pre-perovskite lead titanium oxide [I4/m], +1% [001] uniaxial strain
functional: DFT-PBE
cell length a: 12.64 angstrom
c: 3.832 angstrom
mass density: 6.579 g/cc
mean nearest-neighbour distance: 1.930 angstrom
d_min(Ti–first shell): 1.776 angstrom
distance from Ti to its farthest first-shell neighbor: 1.978 angstrom
experiment: unstrained PbTiO3 (macedonite, tetragonal perovskite, P4mm): density 7.82 g/cm³; unstrained PbTiO3 (I4/m): a = 12.385, c = 3.82 Å (293 K, diffraction)

Zn4SbB3O10 [Cm], +3% [100] uniaxial strain
functional: DFT-PBE
cell length a: 8.241 angstrom
length of lattice vector b: 16.28 angstrom
c: 3.380 angstrom
mass density: 4.388 g/cc
mean nearest-neighbour distance: 1.592 angstrom
d_min(B–first shell): 1.378 angstrom

ordered Sr0.5Ca0.5TiO3 [P4/mmm], at a pressure of 8 GPa
functional: DFT-PBEsol
cell length a: 3.824 angstrom
c: 7.644 angstrom
mass density: 4.744 g/cc
mean nearest-neighbour distance: 2.063 angstrom

TlIn3SbBi3 [Amm2], +3% biaxial strain parallel to (001)
functional: DFT-PBE
cell length a: 5.118 angstrom
length of lattice vector b: 10.31 angstrom
c: 9.529 angstrom
mass density: 8.573 g/cc
mean nearest-neighbour distance: 3.182 angstrom
d_min(Sb–first shell): 3.233 angstrom